Computed values

C₃IN in P2₁/m, at 3 GPa by HSE06+BSE => binding energy of the lowest zero-momentum exciton 1.201 eV, real part of the complex refractive index at 589 nm with excitonic effects 2.433
rock-salt TaC in Fm-3m, -2.4% biaxial strain in the (111) plane by DFT (PBEsol) => atomic volume 10.6 A^3/atom; vs experimental value: unstrained TaC (Fm-3m): volume = 11.04 Å³/atom (diffraction)
MgC2 in P42/mnm by DFT (PBEsol) => atomic volume 12.6 A^3/atom
Ni₅Co₃ in Pmm2 by r2SCAN meta-GGA => atomic volume 10.6 A^3/atom
Ge2SnSSe2 in Imm2 by optB88-vdW => atomic volume 24.4 A^3/atom
MoTi₃HfC₅ in R3m by r2SCAN meta-GGA => E_f -0.86 eV/atom
K₂SI₃Br₃ in Fmm2, (001)-plane biaxial strain: +2.4%, cell clamped out of plane by M06-2X => calculated Eg 3.63 eV
C₄H₆N₂O₄ in P1̄, at 3 GPa by PBE0 => calculated lowest direct band-gap energy E_dir 5.467 eV
Zn₂SnPbTe₄ in C2/m by DFT (PBEsol) => E_f -0.22 eV/atom
MgCo6GaC2 in Fm-3m by r2SCAN meta-GGA => electronic density of states near the Fermi level (within about 0.2 eV) 0.472 states/eV per atom, spin polarization around the Fermi energy 25.39 %, largest local magnetic moment (spin contribution) 0.965 μ_B
Ga₇InSe₇S in P3m1, at 3 GPa by PBEsol+D3 => calculated Eg 0.81 eV
CuCo₅Ti₆ in Immm by DFT (PBEsol) => atomic volume 12.9 A^3/atom
MgSiO₃ in P2₁/c, (100)-plane biaxial strain: +3% by DD-PBE0 => calculated Eg 8.41 eV; vs experimental value: unstrained MgSiO3 (enstatite, Pbca): band gap = 8.8 eV (300 K, normal-incidence specular reflectance)
MnNaCsCl₄Br₂ in I4̄m2 by r2SCAN meta-GGA => magnetic moment 0.33 μ_B/atom
SrCaRu2O6 in P4/mmm by WC => electronic density of states near the Fermi level (within about 0.2 eV) 0.503 states/eV per atom, spin polarization around the Fermi energy 3.78 %, largest local magnetic moment (spin contribution) 1.199 μ_B
LaPtAs in I41md by WC => electronic density of states near the Fermi level (within about 0.2 eV) 0.494 states/eV per atom
Ru₂GeSi in P2₁, (010)-plane biaxial strain: +2.4% by r2SCAN meta-GGA => longest Ru bond length in the first coordination shell 2.996 Å, εzz (z normal to the (010) plane) -2.338 %
rhombohedral NbKO₃ in R3m, sheared by +2.25% between the [112̄0] and [11̄00] axes by HSE06 hybrid DFT => CBM effective mass 0.69 m0
Ni₂SrSb₂ in I4/mmm by SevenNet-0 (machine-learned potential) => E_f -0.54 eV/atom
Pt₃ZrSr₂Sb₄ in P4̄m2, (001)-plane biaxial strain: +2.4%, cell clamped out of plane by DFT (PBEsol) => electronic density of states near the Fermi level (within about 0.2 eV) 0.451 states/eV per atom, mean in-plane normal stress in the tension-positive convention 4.164 GPa
C₅H₁₀CdN₄O₄S₂ in P2₁2₁2₁, at 2 GPa by r2SCAN+D3(BJ) => lowest zone-center optical phonon frequency (negative if imaginary) 39.86 cm-1
Ni₉Pt₂Co in P4/mmm, -1.6% [100] uniaxial strain by PBEsol+DMFT => largest lasting magnetic moment of any d shell in the paramagnetic regime 1.493 μ_B, largest instantaneous d-shell magnetic moment 1.832 μ_B
AgTbLa₂ in I4/mmm by HSE06 hybrid DFT => calculated Eg 0.00 eV
In₂Pt₃ in P6₃/mmc, -3% [11̄00] uniaxial strain by MS1 (remark: doubtful) => electronic density of states near the Fermi level (within about 0.4 eV) 0.230 states/eV per atom
Sr2ScNbO6 in I4/m by SevenNet-l3i5 (machine-learned potential) => atomic volume 13.5 A^3/atom
Sc₂KRbS₄ in P6̄m2 by DFT-LDA => E_f -1.91 eV/atom
Y2Pt6Al in C2/m, -0.75% biaxial strain in the (001) plane by DFT-LDA => electronic density of states near the Fermi level (within about 0.2 eV) 0.443 states/eV per atom
Ag₂BeGeS₄ in I4̄2m by HSE06 hybrid DFT => calculated lowest direct band-gap energy E_dir 1.874 eV
Nb₃HfCN₂ in Imm2 by RPA@r2SCAN => E_f -1.04 eV/atom
Ti2Sn2S5Se3 in P3m1 by r2SCAN+D3(BJ) => CBM effective mass 0.89 m0
AlNi₁₂P₃ in P4/mmm, at 12 GPa by r2SCAN meta-GGA => electronic density of states near the Fermi level (within about 0.4 eV) 0.681 states/eV per atom
SrBaCs₂Te₂F₂ in P4mm, at 6 GPa by HSE06 hybrid DFT => atomic volume 28.2 A^3/atom